crystal & space group & case & theory & volume [Å³ per atom] & measured \\
\hline
tetragonal ordered Hg$_{0.8}$Zn$_{0.2}$S & I$\bar{4}$m2, no. 119 & uniaxially strained by +0.5% along [100] & Stillinger-Weber (force field) & 24.0 & - \\
tetragonal Ta$_{2}$CrFe & P4/mmm, no. 123 & - & SevenNet-0 (machine-learned potential) & 14.5 & - \\
tetragonal Ti$_{2}$HfZn & I4/mmm, no. 139 & - & vdW-DF2 & 18.5 & - \\
tetragonal BeGa$_{2}$SiN$_{4}$ & I$\bar{4}$2m, no. 121 & - & SevenNet-0 (machine-learned potential) & 10.0 & - \\
chalcopyrite-type CuPN$_{2}$ & - & -1.6% (110) biaxial strain & PBEsol & 9.3 & - \\
LiNbO3-type zinc metatitanate & - & uniaxially strained by -4.5% along [0001] & PET-OMAD-S+D3(BJ) (machine-learned potential) & 9.8 & - \\
hexagonal hafnium disilicide (HfSi$_{2}$) & P6$_{4}$22, no. 181 & - & PET-OMAD-S (machine-learned potential) & 15.8 & HfSi2 (Cmcm): volume = 16.23 Å³/atom (diffraction) \\
cubic CrNi$_{3}$S$_{4}$ & P$\bar{4}$3m, no. 215 & - & HSE06 & 17.4 & - \\
rhombohedral In$_{3}$Te$_{4}$ & R$\bar{3}$m, no. 166 & - & LDA & 29.5 & - \\
monoclinic PbNbP$_{2}$O$_{8}$ & C2/m, no. 12 & - & HSE06 & 14.0 & - \\
tetragonal magnesium germanium nitride (MgGeN$_{2}$) & I$\bar{4}$2d, no. 122 & - & PBEsol & 11.8 & - \\
monoclinic ordered Sr$_{2.5}$Ca$_{0.5}$Ag$_{2}$In & C2/m, no. 12 & - & r²SCAN & 30.0 & - \\
monoclinic ordered Ba$_{0.5}$Ca$_{0.5}$AgAs$_{0.5}$P$_{0.5}$ & C2/m, no. 12 & - & MACE-MPA-0 (machine-learned potential) & 24.4 & - \\
orthorhombic Au$_{2}$HgSiSe$_{2}$Te$_{2}$ & Fmm2, no. 42 & - & mBEEF & 27.9 & - \\
Be5STe4 & Imm2 & - & MACE-MPA-0 (machine-learned potential) & 21.3 & - \\
rhombohedral TeSO$_{6}$ & R$\bar{3}$, no. 148 & - & PBEsol & 9.6 & - \\
stannite-type Cu$_{2}$HgGeTe$_{4}$ & - & - & HSE06 & 28.8 & - \\
rhombohedral copper aluminum ditelluride (CuAlTe$_{2}$) & R3m, no. 160 & uniaxially strained by +1.5% along [1$\bar{1}$00] & HSE06 & 28.0 & - \\
orthorhombic SrMg$_{2}$BiSb & Cmcm, no. 63 & - & optB88-vdW & 30.4 & - \\
monoclinic BeZnCdS$_{2}$Se & P2$_{1}$, no. 4 & - & PET-OMAD-S (machine-learned potential) & 19.8 & - \\
rhombohedral ScAgSe$_{2}$ & R3m, no. 160 & uniaxially strained by -1.5% along [0001] & r²SCAN & 23.7 & - \\
tetragonal PdAg$_{8}$ & I4/mmm, no. 139 & - & MACE-MPA-0 (machine-learned potential) & 17.6 & - \\
orthorhombic TaAu$_{5}$ & Amm2, no. 38 & - & HSE06 & 17.3 & - \\
tetragonal Li$_{2}$BaS$_{2}$ & I4/mmm, no. 139 & - & r²SCAN & 20.3 & - \\
Hf4SiC2P & P-6m2 & - & AM05 & 14.9 & - \\
tetragonal CaAuLiGe$_{2}$ & I$\bar{4}$m2, no. 119 & - & PBEsol & 18.9 & - \\
Ti3NbMoSi3 & P4mm & - & HSE06 & 15.2 & - \\
tetragonal TiPt$_{6}$Pd & P4/mmm, no. 123 & - & HISS & 14.8 & - \\
CsAgCl2 & P4/nmm & - & r²SCAN & 31.6 & CsAgCl2 (Cmcm): volume = 29.84 Å³/atom (diffraction) \\
BaRhNiGa2 & I-4m2 & - & PET-OMat-S (machine-learned potential) & 21.0 & - \\
tetragonal Co$_{2}$AlSi & P4/mmm, no. 123 & - & HSE06 & 10.8 & - \\
rhombohedral Sc$_{2}$SbTe & R$\bar{3}$m, no. 166 & - & PBEsol & 24.5 & - \\